First-principles data

Q: What does r2SCAN+U give for the iron ruthenium fluoride FeRuF8 (space group C2/m)?
A: The largest atomic magnetic moment is 4.08 μB, the magnetization is 0.00 T and the energetic preference for ferromagnetism over the lowest-lying alternative ordering is -49 meV per magnetic atom.

Q: What does DD-r2SCANH with spin-orbit coupling give for RbLuO4 (space group I-42d)?
A: The calculated E_g is 7.6 eV.

Q: What does r²SCAN give for the ruthenium iridium phosphide RuIrP (space group F-43m)?
A: The incompressibility is 283 GPa.

Task: estimate the r²SCAN result for NpPt2Si2 (space group I4/mmm).
Answer: cell volume per atom 17 Å^3/atom

Q: What does r2SCAN+rVV10 give for the tin chloride SnCl2 (space group P2_1/c)?
A: The ε(0) is 17.

Q: What does r2SCAN+U give for the manganese iron oxide MnFe2O4 (space group Imma)?
A: The magnetic moment per atom is 0.0 Bohr magnetons per atom.
Experiment gives MnFe2O4 (spinel, Fd-3m) a saturation moment per atom of 0.629 μB.

Task: estimate the r²SCAN result for α-MnAs (space group P63/mmc).
Answer: density ρ 6.21 g cm⁻³, energy above the convex hull of competing phases -66 meV per atom, cohesive energy E_c 3.50 eV atom⁻¹ and total density of states (TDOS) at E_F 0.40 per eV per atom
Measurements on it find a density of 6.18 g/cm³.

Task: estimate the r2SCAN+rVV10 result for pyrochroite Mn(OH)2 (space group P-3m1).
Answer: largest atomic magnetic moment 4.25 μB, magnetization 0.00 T and energetic preference for ferromagnetism over the lowest-lying alternative ordering -8.5 meV per magnetic atom
Measurements on it find an ordered moment of 4.95 μB (for Mn, at a low temperature).